Simulation summary

| crystal | symmetry | functional | result | experiment |
|---|---|---|---|---|
| Mn<sub>2</sub>Al<sub>3</sub>Si<sub>3</sub>O<sub>11</sub>(OH)<sub>3</sub> | P2<sub>1</sub>/m, #11 | rVV10 | isotropic shear modulus 74.3 GPa; isotropic Young's modulus 188 GPa; isotropic Poisson's ratio 0.266; elastic constant C11 212 GPa; elastic constant C12 87.8 GPa; elastic constant C13 83.0 GPa | - |
| naquite (iron monosilicide) | - | optB88-vdW | bulk modulus 207 GPa | bulk modulus 172 GPa (B20, powder, X-ray diffraction in multianvil apparatus) |